First-principles data

Compound, Symmetry, Theory, Energy of Ce³⁺'s lowest 4f-5d absorption [eV], Energy of Ce³⁺'s 5d-4f emission [eV]
matlockite-type CaBrF, -, "PBEsol ΔSCF, scaled to measurement", 4.06, 3.75
YF3, P63/m, "PBEsol ΔSCF, scaled to measurement", 5.31, 4.57
Ca2 P2 Se6, "P2₁/c, no. 14", "PBEsol ΔSCF, scaled to measurement", 2.92, 2.47
fluoroperovskite CsCaF₃, -, "PBEsol ΔSCF, scaled to measurement", 4.11, 3.69